## B3P2Sb in Imm2, no. 44, +1.2% strain applied along the [100] axis
GGA-PBEsol results
calculated band gap: 0.50 eV

## Ti3TaIn2 in P4/mmm, at 2.5 GPa
GGA-PBEsol results
density of states within about 0.2 eV of the Fermi level: 0.697 states/eV per atom

## Ba2BiI in R-3m, no. 166
r²SCAN results
calculated smallest direct gap: 1.264 eV

## Zr2N in I41/amd, +4.5% biaxial strain in the (001) plane, other dimensions held
HSE results
density of states within about 0.2 eV of the Fermi level: 0.362 states/eV per atom
energy relative to the unstrained cell: 81.18 meV/atom
mean in-plane stress, positive in tension: 15.77 GPa

## GeS2 in P4_2/nmc, no. 137
PET-MAD-S 1.6+D3(BJ) (machine-learned potential) results
volume: 22.4 Å³/atom
lab value: GeS2 (I-42d): volume 22.88 Å³/atom (diffraction)

## ZrTiSb in P4/nmm, no. 129
r2SCAN+D3(BJ)-ATM results
volume: 20.3 Å³/atom

## orthorhombic Bi2SiO5 in Cmc2_1, no. 36, -3% strain applied along the [100] axis
HSE results
calculated band gap: 3.84 eV

## NbCo4Ga in F-43m, no. 216
PET-OMat-S (machine-learned potential) results
lowest optical phonon at the zone centre (negative if imaginary): -63.37 cm⁻¹

## Zr4AgCu in P4/mmm, no. 123
MACE-MPA-0 (machine-learned potential) results
volume: 20.5 Å³/atom

## WCu2 in I4/mmm, no. 139, lattice parameters set to TaCu2 values
HSEsol results
density of states within about 0.2 eV of the Fermi level: 0.423 states/eV per atom
mean Fermi velocity: 6.405 10⁵ m/s

## TiP2O6F2 in P-3m1, no. 164, (0001) in-plane biaxial strain of -1.5%
DD-RSH-CAM results
calculated smallest direct gap: 6.894 eV

## YTlSe2 in P6_3/mmc, no. 194
PET-OMat-S (machine-learned potential) results
remark: without LO-TO splitting
highest zone-center phonon frequency: 218 cm-1

## Cs3NaAu4 in Pm-3m, no. 221
PET-MAD-S 1.6 (machine-learned potential) results
formation energy: -0.15 eV/atom

## KZnSb in F-43m, no. 216
GGA-PBEsol results
shear modulus (Hill average): 11.24 GPa
Young's modulus (Hill average): 30.45 GPa
elastic constant C11: 80.32 GPa
elastic constant C12: 11.90 GPa
elastic constant C44: 4.11 GPa
Poisson's ratio (Hill average): 0.354

## Ca2AgInS4 in Cm, no. 8
PET-OMAD-S (machine-learned potential) results
formation energy: -1.19 eV/atom

## AlScZr2 in Pmm2, no. 25
SevenNet-l3i5 (machine-learned potential) results
remark: doubtful: it relaxed to a cell whose proportions differ from the given one's by over 8%
bulk modulus: 70 GPa

## SrSnP2O8 in P-3, no. 147
r²SCAN results
lowest optical phonon at the zone centre (negative if imaginary): 69.12 cm⁻¹

## Ba3CdO4 in Cmmm, no. 65
r2SCAN+D3(BJ) results
lowest optical phonon at the zone centre (negative if imaginary): -118.9 cm⁻¹
mean electronic relative permittivity: 4.308
long-wavelength refractive index (mean over directions): 2.076

## Ga2BP3 in I-4m2, no. 119
GGA-PBEsol results
hole mass (harmonic mean over directions): 0.234 m_e
shear modulus (Hill average): 68.22 GPa
Young's modulus (Hill average): 168.2 GPa
elastic constant C11: 201.6 GPa
elastic constant C12: 36.73 GPa

## K2Ca2BiAs in P4mm, no. 99
SevenNet-0 (machine-learned potential) results
remark: without LO-TO splitting
highest zone-center phonon frequency: 173 cm-1

## BaSr2CaSe4 in P2/m, no. 10
mBEEF results
hole mass (harmonic mean over directions): 0.539 m_e

## LiYAuTl in F-43m
MACE-MPA-0 (machine-learned potential) results
longitudinal speed of sound in a polycrystal: 3.320 km/s
transverse speed of sound in a polycrystal: 1.725 km/s
elastic Debye temperature: 208.9 K

## Mg2YSi2 in P4/mmm, no. 123
WC results
volume: 19.8 Å³/atom

## Zr2TeSe in Imma, no. 74
r2SCAN+D3(BJ) results
density of states within about 0.4 eV of the Fermi level: 0.548 states/eV per atom
energy of mixing from ZrSe and ZrTe in the P4/nmm structure: 28.32 meV/atom

## NiPdAg2O4 in P2/m, +1% biaxial strain in the (001) plane
r²SCAN results
lattice constant a: 6.183 Å
lattice constant b: 2.904 Å
lattice constant c: 6.287 Å
density: 7.295 g/cm³
mean distance to the nearest neighbour: 1.985 Å
shortest distance from Ag to its first shell of neighbours: 2.097 Å

## Cd4SbAsCl2 in I-4, no. 82
HSE results
calculated band gap: 1.21 eV

## Rb2BaMgSb2 in P-4m2, no. 115
GGA-PBEsol results
calculated smallest direct gap: 0.776 eV

## Ga2O3 in R-3, no. 148, at 3 GPa
r2SCAN+D3(BJ) results
volume: 9.9 Å³/atom
lab value: Ga2O3 (C2/m) at ambient pressure: volume 10.44 Å³/atom (273 K, diffraction)

## Ba2MgO2Cl2 in C2/m, no. 12
r2SCAN+D3(BJ)-ATM results
calculated smallest direct gap: 4.659 eV

## Ga4Al4TeSe7 in P3m1, no. 156, -2% strain applied along the [11-20] axis
HSE06+D3(BJ) results
volume: 24.0 Å³/atom

## Pb2BiI in R-3m
DFT-LDA results
calculated band gap: 0.00 eV

## SrIn2O4 in Pnma, no. 62, -1.2% strain applied along the [001] axis
r2SCAN+rVV10 results
volume: 13.1 Å³/atom
lab value: unstrained SrIn2O4 (Pnma): volume 13.10 Å³/atom (diffraction)